rVV10+SOC predicts that Mg<sub>2</sub>Tl in P-62m, No. 189 has an average volume per atom of 23.9 Å^3/atom.
PBE0 gives MgBeSn<sub>2</sub>As<sub>4</sub> in I-4, No. 82 an average volume per atom of 24.6 Å^3/atom.
GFN1-xTB (tight binding) gives Si<sub>6</sub>Ge<sub>5</sub>C in P31m, No. 157 an average volume per atom of 20.5 Å^3/atom.
PET-MAD-S 1.6 (machine-learned potential) gives CuAg<sub>3</sub>Hg<sub>2</sub>Sn<sub>2</sub>Te<sub>8</sub> in C2, No. 5 an average volume per atom of 33.1 Å^3/atom.
PET-OMat-S (machine-learned potential) gives Mg<sub>2</sub>CuAl in P6<sub>3</sub>/mmc, No. 194 an average volume per atom of 17.5 Å^3/atom.
PET-MAD-S 1.6 (machine-learned potential) gives BeZn<sub>3</sub>SeS<sub>3</sub> in R3m, No. 160 an average volume per atom of 18.9 Å^3/atom.
PBEsol gives Ag5Ga4 in I4/mmm an average volume per atom of 16.9 Å^3/atom.
r2SCAN gives Li<sub>4</sub>Be<sub>2</sub>SnGe in P-4m2, No. 115 an average volume per atom of 13.5 Å^3/atom.
PBEsol predicts that CoGaGe in F-43m, No. 216 has an average volume per atom of 14.4 Å^3/atom.
r2SCAN gives W<sub>6</sub>CoNi<sub>3</sub>Al<sub>6</sub> in P-6, No. 174 an average volume per atom of 14.4 Å^3/atom.
vdW-DF-cx gives rutile (TiO<sub>2</sub>) an average volume per atom of 10.4 Å^3/atom. When it is measured, the volume is 10.40 Å³/atom (diffraction).
rVV10 predicts that InGa<sub>3</sub>Se<sub>4</sub> in P2/m, No. 10 has an average volume per atom of 27.0 Å^3/atom.
r2SCAN predicts that VCr<sub>3</sub>Mo<sub>2</sub>Ge<sub>2</sub> in C2, No. 5 has an average volume per atom of 13.1 Å^3/atom.
LDA gives SiGe in Fmmm an average volume per atom of 22.1 Å^3/atom.
optB88-vdW predicts that CsRbHg3Sn2S8 in P1 has an average volume per atom of 29.9 Å^3/atom.
HSE06 gives Na2C2PN in Pmm2 an average volume per atom of 20.3 Å^3/atom.